Simulation summary

Crystal & Symmetry & Case & Theory & Remark & Result & observed \\
\hline
Zr5Tl & Amm2 & - & r2SCAN meta-GGA & - & ΔHf 0.0 eV per atom & - \\
CdAuP & P63/mmc & - & BLYP & - & ΔHf 0.1 eV per atom & - \\
InGeTe2 & Imma & - & r2SCAN meta-GGA & - & V/N 28 A^3/atom & - \\
Mn2B & I4/mcm & +3% biaxial strain in the (001) plane & MACE-MPA-0 (machine-learned potential) & - & V/N 9 A^3/atom & unstrained Mn2B (I4/mcm): volume 9.29 Å³/atom (diffraction) \\
HfS2O6 & P-3m1 & - & optB88-vdW & - & hole effective mass mh* harmonically averaged over directions 1.562 m0 & - \\
NiWSe4 & P2/c & uniaxial [100] strain of +1.5%, laterally clamped & HSE06 hybrid DFT & - & DOS near EF (about ±0.4 eV) 0.459 states/eV per atom & - \\
CdSnO3 & R32 & - & PBEsol+D3(BJ) & - & ΔHf -1.5 eV per atom & - \\
Rb2LaYTe4 & P2/m & - & HSE06 hybrid DFT & doubtful & electron band mass 0.50 m0 & - \\